Calculated properties

When Sr2HfSnO6 in #87 (+3% biaxial (001) strain at constant perpendicular cell length) is calculated with PBEsol, the avg. NN distance rNN is 2.196 angstrom, the d_min(Hf–first shell) is 2.055 angstrom and the longest Hf bond length in the first coordination shell is 2.101 angstrom.
We ran PBE on CoNiSi4 in P4/nmm (+3.6% shear strain between [001] and [100]) and found that its N(E) within ~0.4 eV of EF is 0.226 states/eV per atom, its strain energy is 5.419 meV per atom and its shearing stress (τ) is 3.442 GPa.
When HfSn2GeO8 in Cmm2 is calculated with PBE, the electron effective mass m* is 0.26 m_e.
When Sn2CGe in #156 is calculated with PBE, the E_f is 0.66 eV per atom.
We ran PET-MAD-S 1.6+D3(BJ) (machine-learned potential) on AlBNAs in P-6m2 (remark: doubtful: it relaxed to a cell whose proportions differ from the given one's by over 8%) and found that its bulk modulus B is 74 GPa.
When ordered In0.75Ga0.25Se in #156 (uniaxial strain ∥ [0001]: +1%) is calculated with PBE+D3(BJ) (remark: without LO-TO splitting), the ω_max(Γ) is 257 cm-1.
We ran PBE on ordered PbS0.5Se0.25Te0.25 in #160 (-3% biaxial (0001) strain at constant perpendicular cell length) and found that its strain energy is 19.34 meV per atom and its average in-plane stress (tensile positive) is -3.658 GPa.
Experiment gives SrTiO3 (Pm-3m) a formation enthalpy of -1653 kJ/mol, or -3.427 eV/atom (perovskite, galvanic cell measurements). When cubic SrTiO3 in #221 is calculated with PBEsol, the E_f is -3.24 eV per atom.